Calculated properties

Calculations on Sc₂Zn₂CP₂ (P-6m2) with PET-OMAD-S (machine-learned potential) yield a cell volume per atom of 16.5 Å^3/atom.
Calculations on an atomically thin sheet of AgP₂BiSe₆ with r2SCAN (remark: doubtful) yield a conduction band minimum below the vacuum level of 4.20 eV.
With PW91, we obtain for cubic perovskite barium ruthenate (on the lattice of SrRuO3) a calculated band-gap energy of 0.00 eV.
With PBEsol, we obtain for ordered K₀.₅Li₀.₅S (P6₃/mmc) a lowest zone-centre optic mode frequency (negative when imaginary) of -77.59 cm^-1.
Calculations on W₂TeO₉ (Cmmm) (at 10 GPa) with PBE yield a maximum first-shell O–neighbour separation r_max of 1.895 angstrom and a ΔV/V of -5.324 %.
Calculations on CoNi₂Cu₂ (R3m) (+1% biaxial strain in the (0001) plane) with EAM (force field) yield an E_strain of 2.225 meV atom⁻¹ and an average in-plane stress (tensile positive) of 3.054 GPa.
With r2SCAN, we obtain for TiW₂ (Fmmm) (remark: without LO-TO splitting) a top zone-centre optical mode of 255 cm^-1.
With LDA, we obtain for ordered Hf₀.₅Zr₀.₅N (P-6m2) (+0.8% biaxial strain in the (0001) plane) a cell volume per atom of 11.5 Å^3/atom.
With optB88-vdW, we obtain for ReSTe (F-43m) a cell volume per atom of 22.2 Å^3/atom. In experiments on it, the volume is 21.19 Å³/atom (diffraction).
Calculations on MoSiC2 (P-4m2) with AM05 yield a cell volume per atom of 11.6 Å^3/atom.
Calculations on zirconium silicate (ZrSiO₄) (F-43m) with MACE-MPA-0+D3(BJ) (machine-learned potential) yield a cell volume per atom of 24.0 Å^3/atom. Experimentally, ZrSiO4 (I41/amd) has a volume of 10.94 Å³/atom (diffraction).
Calculations on ordered GeS₀.₂₅Te₀.₇₅ (Pm) with LDA (remark: doubtful: it includes the strain energy of another functional's geometry) yield a ΔH_f of -0.10 eV atom⁻¹.